compound	symmetry	case	theory	remark	volume per atom [Å³/atom]	expt.
cubic HfIr₃	Pm-3m, cubic	-	PET-OMAD-S (machine-learned potential)	-	15	volume 15.13 Å³/atom (diffraction)
hexagonal TaSe₂	P6₃/mmc, hexagonal	-	HSE06	-	26	volume 21.58 Å³/atom (diffraction)
ScZrIn	I4mm	-	AM05	-	22	-
hexagonal BaHSBr	P6₃mc, hexagonal	-	r2SCAN+D3(BJ)-ATM	-	29	-
monoclinic Ba₂Cu₃Al	Cm, monoclinic	-	PET-MAD-S 1.6 (machine-learned potential)	-	25	-
tetragonal PtAuAgIn	P4₂/mmc, tetragonal	-	PBEsol	-	17	-
trigonal Hf₂N₂S	P-3m1, trigonal	-	PBEsol	-	14	-
orthorhombic BiSbO₃	Pna2₁, orthorhombic	-	r2SCAN	-	18	-
tetragonal AgZnAsO₄	I-4, tetragonal	-	MACE-MPA-0 (machine-learned potential)	-	16	-
monoclinic Ca₂AuGa₃	Cm, monoclinic	-	PBEsol	-	21	-
Ir4Pt	I4/m	-	HSE06	-	14	-
W2GeC	P63/mmc	-	HSE03	-	13	-
tetragonal TaPd	P4/nmm, tetragonal	-	LDA	-	16	-
hexagonal Zr₃Cu₄Ge₂	P-62m, hexagonal	-	MS-B86bl	-	16	-
ScCo3B2	P6/mmm	-	TM	-	10	volume 10.23 Å³/atom (diffraction)
orthorhombic Cu₂SnS₃	Imm2, orthorhombic	(001) biaxial strain, ε = +1%	MACE-MPA-0 (machine-learned potential)	-	20	unstrained Cu2SnS3 (Cc): volume 20.11 Å³/atom (diffraction)
NaGeSb	R3m	-	SevenNet-l3i5+D3(BJ) (machine-learned potential)	doubtful: it relaxed to a cell whose proportions differ from the given one's by over 8%	27	-
monoclinic Ag₄PbSiS₆	Cm, monoclinic	-	LDA	-	22	-
tetragonal NbZrTa₂Ge₂	I4mm, tetragonal	-	r2SCAN-L	-	18	-
tetragonal Cs₂SnCl₂I₂	I4/mmm, tetragonal	(100) biaxial strain, ε = -0.8%	HISS+SOC	-	43	-
rhombohedral GeSbSe₃	R-3, rhombohedral	-	LDA	-	25	-
Li2HgCl4	I-42m	at 0.5 GPa	r2SCAN	-	24	-
tetragonal TaRhCu₂	I4/mmm, tetragonal	-	r2SCAN	-	14	-
tetragonal zircon BiVO₄	-	-	PET-OMAD-S (machine-learned potential)	-	14	volume 14.63 Å³/atom (diffraction)